Calculated properties

GW (G0W0 from PBE) run on Hf3TiO8 in P-4m2, at 16 GPa finished: calculated smallest direct gap = 4.098 eV
HSE06@PBE run on SiSn in R-3m finished: calculated smallest direct gap = 1.012 eV
GW (G0W0 from PBE) run on BScN2 in P-4m2 finished: calculated smallest direct gap = 1.802 eV
r2SCAN meta-GGA run on monoclinic hafnium dioxide in P21/c, +2.4% biaxial strain in the (001) plane finished: calculated smallest direct gap = 4.568 eV [experiment: unstrained HfO2 (monoclinic, P21/c): smallest direct gap 5.61 eV (powder, 300 K, diffuse reflectance)]
DFT-LDA run on Zn4STe3 in Pmm2 finished: calculated smallest direct gap = 0.805 eV
HSE06@PBE run on cubic perovskite BiAlO3 in Pm-3m, at 4 GPa finished: calculated smallest direct gap = 3.054 eV
DFT-LDA run on W2SeTe3 in P3m1, +2.4% uniaxial strain along [11-20] finished: calculated smallest direct gap = 0.901 eV
WC run on WMoO6 in P21/m, +2% biaxial strain in the (001) plane finished: calculated smallest direct gap = 2.256 eV
r2SCAN meta-GGA run on GaSbSe2Te, 2D sheet finished: calculated smallest direct gap = 1.059 eV
HSE06 hybrid DFT run on Sn2GeSiO8 in Cmm2 finished: calculated smallest direct gap = 3.293 eV
DFT (PBEsol) run on silicon dioxide (SiO2) in Fddd, +1% uniaxial strain along [100] finished: calculated smallest direct gap = 5.577 eV [experiment: unstrained SiO2 (P42/mnm): optical gap 8.75 eV (single crystal, 290 K, optical absorption threshold)]
r2SCAN meta-GGA run on Sc4InAlN6 in C2/m finished: calculated smallest direct gap = 1.454 eV
HSE06 hybrid DFT run on HfTiSi2O8 in I-4m2 finished: calculated smallest direct gap = 4.380 eV
r2SCANh run on Y2ScInN4 in Pmmm, +6.75% shear strain between [100] and [010] finished: calculated smallest direct gap = 1.507 eV
HSE06@PBE run on InAlN2 in I-42d finished: calculated smallest direct gap = 2.363 eV [experiment: Al0.5In0.5N (alloy, wurtzite, P63mc): optical gap 2.56 eV (film, sputtered on sapphire, degenerate n-type 10^20-10^21 cm-3, Burstein-Moss shifted)]
DFT (PBE) run on CdZnSe2 in P3m1, +1% biaxial strain in the (0001) plane finished: calculated smallest direct gap = 0.652 eV [experiment: unstrained CdZnSe2 (alloy, F-43m): band gap 2.1 eV (experimental value quoted from Adachi's 2009 compilation)]